Task: estimate the r2SCAN+rVV10 result for SbTe$_{2}$ (0001) [P$\bar{3}$m1, #164].
Answer: surface formation energy 0.2 J m⁻²

Q: What does r²SCAN give for MnTi$_{3}$Se$_{6}$ [R$\bar{3}$, #148]?
A: The phonon MFP at 50% of cumulative κ$_{L}$ at 300 K from the Boltzmann transport equation with r2SCAN is 22.5 nm and the proportion of heat-carrying phonon scattering due to four-phonon interactions in an r2SCAN BTE calculation at 300 K is 8.0 %.

Q: What does Boltzmann equation in the hybrid HSE06 give for monoclinic Ca₂LaRuO₆ [P2₁] (temperature: 300) (remark: without scattering by spins)?
A: The mean phonon thermal conductivity at 300 K from Boltzmann transport with the HSE06 hybrid functional is 2.01 W m⁻¹ K⁻¹, the HSE06 lattice thermal conductivity along the least conductive direction at 300 K is 1.84 W m⁻¹ K⁻¹ and the κ$_{L}$,max/κ$_{L}$,min (HSE06, 300 K) is 1.14.

Task: estimate the Boltzmann equation in r2SCAN result for Cd$_{3}$MnTe$_{4}$ [I$\bar{4}$2m, #121] (temperature: 300) (remark: without scattering by spins).
Answer: average lattice thermal conductivity at 300 K (r2SCAN) 4.9 W m⁻¹ K⁻¹, smallest principal value of the lattice thermal conductivity tensor at 300 K from the Boltzmann transport equation with r²SCAN 4.77 W m⁻¹ K⁻¹ and ratio of κ$_{L}$ in the most conductive direction to that in the least conductive at 300 K (Boltzmann transport, r²SCAN) 1.04

Task: estimate the HSE result for CdAl$_{4}$As$_{4}$Se [R3m, #160] (temperature: 300, grain: 1).
Answer: κ$_{ph}$ at 300 K along the most thermally conductive direction, from the BTE at the HSE06 level 21.88 W m⁻¹ K⁻¹, direction-averaged LTC in the isotopically pure limit at 300 K (phonon BTE at the HSE06 level) 16.67 W m⁻¹ K⁻¹, four-phonon scattering fraction for heat-carrying phonons at 300 K (BTE, HSE06) 14.5 %, phonon mean free path at 50% cumulative lattice thermal conductivity at 300 K (BTE, HSE06) 80.0 nm, 300 K lattice thermal conductivity (LTC) along a from the Peierls–Boltzmann equation using HSE06 21.88 W m⁻¹ K⁻¹ and κ$_{ph}$,b (300 K, HSE06 BTE) 21.88 W m⁻¹ K⁻¹

Task: estimate the r²SCAN result for Au3Si [I4/mmm].
Answer: net magnetic moment μ 0.0 μB/atom

Task: estimate the r2SCAN+U result for Na$_{4}$CoO$_{3}$ [Cc, #9].
Answer: net magnetic moment μ 0.0 μB/atom

Q: What does r²SCAN give for Ta3Si2 [P4/mbm]?
A: The net magnetic moment μ is 0.0 μB/atom.

Task: estimate the HSE06, with r2SCAN's spin-orbit correction result for Hg$_{3}$ZrSe$_{2}$Cl$_{6}$ [P2$_{1}$/c, #14].
Answer: theoretical absorber energy bandgap (E$_{g}$) in the photodiode 3.80 eV

Task: estimate the r²SCAN result for alpha-hafnium fluoride.
Answer: cell volume per atom 12 Å^3/atom
In experiments on HfF4 (C2/c), the volume is 11.89 Å³/atom (diffraction).

Task: estimate the HSEsol result for rubidium stannate [Cmcm, #63].
Answer: net magnetic moment μ 0.0 μB/atom

Task: estimate the HSE result for Lu$_{6}$WO$_{12}$ [R$\bar{3}$, #148].
Answer: theoretical smallest direct gap 4.41 eV

Q: What does MPB, on r2SCAN with the gap of HSE06 give for AgInSeS [I2$_{1}$2$_{1}$2$_{1}$, #24]?
A: The minimum pitch between two waveguides at 1310 nm is 1270 nm.

Task: estimate the r²SCAN result for Li3AuO3 [P42/mnm].
Answer: K$_{0}$ 82 GPa

Task: estimate the r2SCAN with independent particles and r2SCAN's gap result for Sr$_{2}$Hf$_{3}$O$_{8}$ [C2/m, #12] (gap: own, wavelength: 589, thickness: 500).
Answer: variation of the optical absorption onset with polarisation 0.07 eV, α at λ = 589 nm 0.00 per μm, theoretical maximum solar cell efficiency for a film 500 nm thick 0.0 %, ε$_{∞}$ (IPA) 3.74 and Abbe no. 34.3

Q: What does r²SCAN give for TbFeB [P4/nmm, #129] (remark: 4f moments left out; the magnetic order is undecided)?
A: The net magnetic moment μ is 0.6 μB/atom.

Task: estimate the r²SCAN result for CrTi$_{2}$Se$_{4}$ [C2/m, #12].
Answer: E$_{form}$ -1.2 eV per atom

Q: What does r²SCAN give for Hf3Sn [Cmcm]?
A: The E$_{form}$ is -0.3 eV per atom.

Task: estimate the r²SCAN result for Ca$_{2}$BiF [Cmcm, #63].
Answer: net magnetic moment μ 0.0 μB/atom

Q: What does r²SCAN give for cesium bismuth double molybdate [P2/c, #13]?
A: The theoretical E$_{gap}$ is 2.8 eV.

Q: What does r2SCAN+rVV10 give for KSrN4 [I41/amd]?
A: The cell volume per atom is 16 Å^3/atom.

Task: estimate the r²SCAN result for Sr$_{3}$Ga$_{2}$P$_{4}$ (001) [C2/c, #15].
Answer: surface formation energy 0.7 J m⁻²

Q: What does r2SCAN+U give for Cu$_{3}$Mg(OH)$_{6}$Cl$_{2}$ [P$\bar{3}$m1, #164]?
A: The shear modulus of elasticity is 28 GPa and the Young modulus is 70 GPa.

Q: What does r²SCAN give for tetragonal silicon(IV) sulfide?
A: The high-frequency dielectric constant ε$_{∞}$ (r2SCAN) is 4.85.

Q: What does r²SCAN give for Ca$_{2}$Ir$_{2}$O$_{7}$ [Fd$\bar{3}$m, #227]?
A: The maximum on-site magnetic moment is 0.19 μB, the magnetization is 0.08 T, the modulus of the electron spin polarization P(E$_{F}$) is 51 % and the energy of the lowest non-ferromagnetic order relative to the ferromagnetic state is 4 meV per magnetic atom.

Q: What does r²SCAN give for ordered Hf$_{0.25}$Ti$_{0.75}$O$_{2}$ (01$\bar{1}$) [P$\bar{1}$, #2]?
A: The surface formation energy is 1.0 J m⁻².

Q: What does ensemble Monte Carlo (on r2SCAN's valleys corrected by HSE06) give for Cu2CdGeS4 [I-42m]?
A: The (v$_{peak}$ − v$_{d}$(2E_peak))/v$_{peak}$ for electrons is 25 %, the peak drift velocity v$_{p}$ of electrons is 1.61 10⁷ cm/s, the field E at which electron v$_{d}$ reaches 90% of v$_{max}$ is 21 kV/cm, the electron drift mobility in the field direction from Monte Carlo simulation is 1000 cm2/V·s, the electron peak-velocity field is 30 kV/cm and the average energy per electron in an electric field of 100 kV/cm is 0.501 eV.

Task: estimate the r2SCAN+U result for Li$_{2}$MnV(PO$_{4}$)$_{2}$F$_{2}$ [P$\bar{1}$, #2].
Answer: volumetric mass density 3.31 g/cm^3 and energy above the convex hull of competing phases 8 meV/atom

Q: What does r²SCAN give for Zr$_{2}$NbC$_{3}$ [Pnma, #62]?
A: The net magnetic moment μ is 0.0 μB/atom.

Q: What does HSE give for Sr$_{2}$PO$_{3}$N [Pnma, #62]?
A: The theoretical E$_{gap}$ is 5.3 eV.

Task: estimate the r²SCAN result for CaB2C2 [I4/mcm].
Answer: high-frequency dielectric constant ε$_{∞}$ (r2SCAN) 12.28

Task: estimate the r²SCAN result for rock-salt tin monoarsenide.
Answer: logarithmic average phonon frequency ω$_{log}$ in r2SCAN 13.6 meV, defect-free London length λ$_{L}$ with the r2SCAN functional 28 nm, r2SCAN superconducting coherence length in the clean limit 833 nm, Fermi-surface variation of the superconducting energy gap Δ calculated with r2SCAN 27 % and twice the first moment of the Eliashberg function α²F(ω) in r2SCAN 115 meV²